GGA-PBEsol run on Sm₃Co₆Sn₅ (space group Immm, No. 71) (remark: 4f moments left out) finished: net magnetic moment μ = 0.00 μ_B/atom
r²SCAN run on NbNiGe₂(112) slab (space group P4/nmm, No. 129) finished: E_vac − EF = 4.67 eV
r²SCAN run on γ-Ca2SiO4 (space group Pnma) finished: static dielectric constant κ = 7.6
r²SCAN's bands with HSE06's correction to the gap (with spin-orbit coupling) run on Ga2GeTe (space group I-42d), temperature: 900, carriers: electrons, doping: 19 finished: calculated energy gap including spin-orbit interaction = 0.86 eV
r²SCAN+rVV10 run on MgZnSe2 (space group P-4m2) finished: heat of formation = -1.12 eV per atom
r²SCAN run on NbTcBe₄ (space group P6₃mc, No. 186), spin-orbit: if heavy finished: minimum over directions of the phonon-limited resistivity ρ at 300 K (r2SCAN, with SOC correction if any) = 52.33 μΩ cm, resistivity along the most resistive direction divided by that along the least resistive (r²SCAN, any spin-orbit correction included) = 1.06, phonon-limited resistivity at 77 K from the Ziman formula (r2SCAN, including any spin-orbit correction) = 3.52 μΩ cm, relative increase in electron-phonon resistivity with temperature at 300 K in r²SCAN (spin-orbit correction included, if any) = 0.478 % per K, electron momentum relaxation time at 300 K (Drude model) = 17.87 fs, Drude plasma frequency calculated with r2SCAN = 2.26 eV
r²SCAN run on Mg4ZnO5 (space group C2/m) finished: ρ = 4.32 g cm⁻³, energy above the convex hull of competing phases = 18 meV per atom, crystal binding energy relative to isolated atoms = 4.94 eV per atom
r²SCAN run on fluorite-type SrCl₂ finished: net magnetic moment μ = 0.00 μ_B/atom
r²SCAN run on BaPd2Zn2 (space group I4/mmm) finished: shear modulus = 21 GPa, modulus of elasticity in tension = 58 GPa
HSE06+D3 run on As₂S₃ (space group P2₁/c, No. 14) finished: mean atomic volume = 21.8 Å^3/atom [measured: volume 23.14 Å³/atom (diffraction)]
HSE06+D3 run on YMoO₃ (space group Pnma, No. 62) finished: net magnetic moment μ = 0.00 μ_B/atom
r²SCAN+rVV10 run on KCo₂As₂ (space group I4/mmm, No. 139) finished: mean atomic volume = 18.7 Å^3/atom
r²SCAN run on MgZn2S3 (space group Cmc21) finished: heat of formation = -1.20 eV per atom
HSE06+D3 run on FeHfCl₆ (space group P-31c, No. 163) finished: maximum local magnetic moment = 3.60 μ_B, μ0M = 0.00 T, E(lowest non-FM order) − E(FM) = -6 meV per magnetic atom
r²SCAN+rVV10 run on AuSe₄S₂Br₂(011) slab (space group P-1, No. 2) (remark: perhaps lowered by a distortion) finished: surface formation energy = 0.18 J/m²
r²SCAN run on Mg8In (space group C2/m), (130) surface finished: E_vac − EF = 3.69 eV